compound & symmetry & case & functional & result & experiment \\
\hline
CsInTe2 & I4/mcm & temperature: 300 & DFT-HSE06 & lattice thermal conductivity along c at 300 K by the Boltzmann equation in HSE06 1.75 W/(m K) & - \\
orthorhombic Ba2SiO4 & Pnma & temperature: 300 & DFT-HSE06 & lattice thermal conductivity along c at 300 K by the Boltzmann equation in HSE06 0.77 W/(m K) & - \\
MgCdSn2P4 & I-4 & temperature: 300 & DFT-HSE06 & lattice thermal conductivity along c at 300 K by the Boltzmann equation in HSE06 17.10 W/(m K) & - \\
KVTeO6 & Cc & temperature: 300 & DFT-HSE06 & lattice thermal conductivity along c at 300 K by the Boltzmann equation in HSE06 1.53 W/(m K) & - \\
3C-SiC & F-43m & temperature: 300 & DFT-HSE06 & lattice thermal conductivity along c at 300 K by the Boltzmann equation in HSE06 529.98 W/(m K) & thermal conductivity 4.9 W/(cm K), or 490 W/(m K) (β) \\
delafossite CuGaO2 & R-3m & temperature: 300 & DFT-HSE06 & lattice thermal conductivity along c at 300 K by the Boltzmann equation in HSE06 44.77 W/(m K); rise in the lattice thermal conductivity in HSE06 at 300 K with one isotope of each element 1.8 % & - \\
Te2O5 & P21 & temperature: 300 & DFT-HSE06 & lattice thermal conductivity along c at 300 K by the Boltzmann equation in HSE06 2.97 W/(m K) & - \\
ZrSiO4 & I41/amd & temperature: 300 & DFT-HSE06 & lattice thermal conductivity along c at 300 K by the Boltzmann equation in HSE06 23.69 W/(m K) & thermal conductivity 4.05 W/(m K) (zircon, single crystal, along c, 311 K, natural mineral, high vacuum apparatus) \\
Mg2Ge3O8 & C2/m & temperature: 300 & DFT-HSE06 & lattice thermal conductivity along c at 300 K by the Boltzmann equation in HSE06 24.02 W/(m K) & - \\
ZnGeAs2 & P-4m2 & temperature: 300 & DFT-HSE06 & lattice thermal conductivity along c at 300 K by the Boltzmann equation in HSE06 20.62 W/(m K) & ZnGeAs2 (I-42d): thermal conductivity 11 W/(m K) (300 K) \\
WO3 & P6cc & temperature: 300 & DFT-HSE06 & lattice thermal conductivity along c at 300 K by the Boltzmann equation in HSE06 11.65 W/(m K) & - \\
RaNiO3 & P63/mmc & temperature: 300 & DFT-HSE06 & lattice thermal conductivity along c at 300 K by the Boltzmann equation in HSE06 56.98 W/(m K) & - \\